According to r2SCAN, Ru7RhB16 in Imm2 has a bulk modulus of 293 GPa. According to r2SCAN, zinc-blende CuCl in F-43m has a magnetic moment of 0.00 μB per atom. According to HSE06, Ca2Hf7O16 in P-31m has a calculated least direct gap of 5.55 eV and a calculated band gap with spin-orbit coupling of 5.55 eV. According to r2SCAN, Ru3Ir in Pm-3m has a volume of 13.7 Å³ per atom. At the r2SCAN level, the (110) surface plane of L21 Cu2HfAl shows a work function of 4.51 eV. According to r2SCAN, ThPt3 in Pm-3m has a bulk modulus of 188 GPa. According to HSE06, GdY2Sc3O6(O2)3 in P1 has a calculated least direct gap of 5.55 eV. At the G₀W₀@r²SCAN level, sillenite-type Bi12GeO20 shows a calculated band gap by G0W0 of 3.82 eV. In the lab, it shows a band gap of 3.2 eV (single crystal). At the r2SCAN level, Nd2O3 in R-3c (no spin) shows a formation energy of -3.57 eV per atom. Experimentally, Nd2O3 (hexagonal, P-3m1) has a formation enthalpy of -432.4 kcal/mol (298.15 K). At the r2SCAN level, Mn5Co8Ir2Si5 in I4/m shows a shear modulus of 122 GPa and a Young's modulus of 312 GPa. At the r2SCAN level, Gd3As5O12 in I-43m shows a density of 5.76 g/cm³, an energy above competing phases of 49 meV/atom and a cohesive energy of 5.29 eV/atom. According to r2SCAN, Pd5PbAs in P4/mmm has a density of 11.52 g/cm³, an energy above competing phases of -25 meV/atom, a cohesive energy of 4.11 eV/atom and a states at Fermi level of 0.43 per eV per atom. According to r2SCAN, Ti3SiB5 in Cmcm has a calculated band gap of 0.00 eV. According to r2SCAN, Ba9W7O27 in R-3m has a magnetic moment of 0.01 μB per atom. At the HSE06 level, LiGaSiTeSe3 in P1 shows a calculated least direct gap of 3.07 eV and a calculated band gap with spin-orbit coupling of 2.78 eV. According to HSEsol, Sr7HgSc16Se32 in C2/m has a magnetic moment of 0.00 μB per atom. According to G₀W₀@r²SCAN, LiYO2 in R-3m has a least direct gap by G0W0 from r2SCAN of 5.70 eV and an excess of the least direct gap over the band gap by G0W0 from r2SCAN of 0.11 eV. At the r2SCAN level, the (101) surface plane of MgCdZn3O5 in P21/c shows a surface energy of 0.94 J/m². According to rev-vdW-DF2, Nb3SbTe3Se2 in Cm has a density of 7.10 g/cm³, an energy above competing phases of 86 meV/atom and a states at Fermi level of 0.48 per eV per atom. At the r²SCAN+rVV10 level, the (131) surface plane of LiMgZn12AlGeF32 in P1 shows a surface energy of 0.70 J/m². According to r²SCAN+U, MgMo2O4 in Fd-3m has a density of 5.49 g/cm³ and an energy above competing phases of -4 meV/atom. According to r2SCAN, the (30-31) surface plane of Ti6ZnAl in P-6m2 has a surface energy of 1.96 J/m². At the the study of adsorption in the RPA (on RPBE's orbitals and structures) level, the (001) surface plane of Li2Pd2Be in Immm shows an energy of CO on one atom less that at its best other site, in the RPA of 0.22 eV and an energy of H on one atom less that at its best other site, in the RPA of 0.12 eV. At the an estimate of Ce³⁺'s light (PBEsol ΔSCF and a learned potential's force constants) level, LaLuO3 in R-3 (site: La1) shows an estimated Stokes shift of Ce³⁺ of 0.48 eV and an estimated width of each of Ce³⁺'s two emission bands at 300 K of 302 meV.